Computed values

compound & symmetry & case & theory & remark & result & experimental value \\
\hline
InGeCrF6 & P3 & - & DD-r2SCANH & - & calculated band gap 4.5 eV & - \\
ZnY3N (zinc yttrium nitride) & Pmmm & - & HSE06 & - & calculated band gap 0.0 eV & - \\
NbRu3 & R-3m & - & HSE06 & - & volume 14 Å³/atom & - \\
Rb2TiF6 (rubidium hexafluorotitanate(IV)) & Fm-3m & with the lattice vectors of Cs2TiF6 & B3PW91 & - & calculated band gap 7.5 eV & - \\
Heusler Co2MnGa & Fm-3m & - & PBEsol & - & lowest optical phonon at the zone centre (negative if imaginary) 233.5 cm⁻¹ & - \\
PtAg2Zn3 intermetallic & P4/mmm & - & HSE06 & - & calculated band gap 0.0 eV & - \\
MoRh3Al2 intermetallic & P4/mmm & - & r2SCAN & - & lattice constant a 2.868 Å; lattice constant c 9.938 Å; density 9.318 g/cm³; mean distance to the nearest neighbour 2.585 Å & - \\
Rb4Li2BiSb (rubidium lithium bismuth antimonide) & Amm2 & uniaxially strained by -1.5% along [001] & HSE06 & without LO-TO splitting & highest zone-center phonon 432 cm-1 & - \\
Cr5NiPt2N2 (chromium nickel platinum nitride) & I4/mmm & - & r2SCAN+rVV10 & doubtful: it includes the strain energy of another functional's geometry & formation energy -0.3 eV/atom & - \\
NaAgIn2Se3Te & P1 & - & PBEsol & doubtful & mean electronic relative permittivity 8.225; long-wavelength refractive index (mean over directions) 2.868 & - \\
HgZnTe2 & I-42d & at 4.5 GPa & HISS & - & calculated smallest direct gap 1.683 eV & - \\
chalcopyrite zinc silicon diarsenide & I-42d & - & r2SCAN & - & mean electronic relative permittivity 10.98; long-wavelength refractive index (mean over directions) 3.313 & electronic permittivity 10.308 (in the basal plane), refractive index 3.1 (experimental value quoted from a compilation) \\
WRu2Cu & Fm-3m & - & vdW-DF2 & - & density of states within about 0.2 eV of the Fermi level 1.046 states/eV per atom; mean Fermi velocity 3.260 10⁵ m/s & - \\
H4PbNCl3 & R3 & P = 12 GPa & LDA & - & mean electronic relative permittivity 4.456; long-wavelength refractive index (mean over directions) 2.111; birefringence (extraordinary less ordinary index) -0.092 & - \\
Ca2AgGa intermetallic & Fm-3m & - & rev-vdW-DF2 & - & formation energy -0.4 eV/atom & - \\
LaAuSb (lanthanum gold antimonide) & P6_3mc & - & r2SCAN & doubtful: two programs disagree under PBEsol & resistivity times mean free path, ρλ (in the basal plane) 81.25 10⁻¹⁶ Ω m² & - \\
Sr4AsI5 & C2/m & - & rev-vdW-DF2 & - & hole mass (harmonic mean over directions) 0.704 m_e & - \\
ZnTe (zinc telluride) & R-3m & - & PBEsol+D3(BJ) & - & volume 25 Å³/atom & ZnTe (F-43m): volume 28.22 Å³/atom (diffraction) \\
gamma′-AlPt3 & - & - & PBEsol & - & formation energy -0.7 eV/atom & AlPt3 (P4/mbm): formation enthalpy -280 kJ/mol (quoted from the de Boer 1988 and Pretorius 1991 compilations) \\
TaNbMoSi6 (tantalum niobium molybdenum silicide) & P2 & - & BEEF-vdW & - & volume 14 Å³/atom & - \\
Ba3PtAu2P3 (barium platinum gold phosphide) & R32 & - & PBEsol & - & volume 24 Å³/atom & - \\
KRbLaYTe4 & P2/m & -1.6% (001) biaxial strain & DD-RSH-CAM & - & calculated smallest direct gap 2.363 eV & - \\
Cu2Hg2Sc2TeS5 & P1 & - & vdW-DF-cx & doubtful: it includes the strain energy of another functional's geometry & formation energy -0.9 eV/atom & - \\
Sr3Ga2S6 (strontium gallium sulfide) & I4/mmm & - & HSE06 & without LO-TO splitting & highest zone-center phonon 417 cm-1 & - \\
Pb6Se5 (lead selenide) & C2/m & - & HSE06 & - & calculated band gap 0.0 eV & - \\
γ′-Ni3Al & Pm-3m & +0.8% biaxial strain in the (001) plane & r2SCAN & - & magnetic moment 0.2 μB/atom & unstrained Ni3Al (Pm-3m): saturation moment per atom 0.0563 μB (magnetization measurement) \\
Mo3Co intermetallic & Cmmm & - & r2SCAN & - & formation energy 0.1 eV/atom & - \\
NiSnGe (nickel tin germanide) & F-43m & - & optPBE-vdW & - & lowest optical phonon at the zone centre (negative if imaginary) 137.5 cm⁻¹ & - \\
CdHg2ZnS4 (cadmium mercury zinc sulfide) & P3m1 & - & HSE06 & - & calculated smallest direct gap 1.197 eV & - \\
KCdSbBrCl5 & P1 & - & PET-OMAD-S (machine-learned potential) & - & shear modulus (Hill average) 5.12 GPa; Young's modulus (Hill average) 13.67 GPa; highest zone-centre vibration of the computed cell 233.0 cm⁻¹; energy of mixing from KCdSbCl6 and KCdSbBr6 in the P312 structure -0.103 meV/atom; Poisson's ratio (Hill average) 0.335; longitudinal speed of sound in a polycrystal 2.561 km/s & - \\
VNi6Bi intermetallic & P4/mmm & -1% (001) biaxial strain & r2SCAN & without LO-TO splitting & highest zone-center phonon 289 cm-1 & - \\
NiAl2 intermetallic & Fm-3m & - & r2SCAN & - & lowest optical phonon at the zone centre (negative if imaginary) 278.6 cm⁻¹ & - \\